{"compound": "rhombohedral antimony", "space_group": "No. 166", "system": "+2% isotropic strain within the (0001) plane", "method": "SevenNet-0 (machine-learned potential)", "remark": "without LO-TO splitting", "highest phonon wavenumber at q = 0 (without LO–TO splitting) [cm^-1]": 127, "experiment": "unstrained Sb (R-3m): highest zone-centre phonon = 155.8 cm⁻¹ (single crystal, 7 K, femtosecond pump-probe reflectivity)"}
{"compound": "Al3As3N8", "space_group": "Pm", "method": "PET-OMat-S (machine-learned potential)", "remark": "without LO-TO splitting", "highest phonon wavenumber at q = 0 (without LO–TO splitting) [cm^-1]": 944}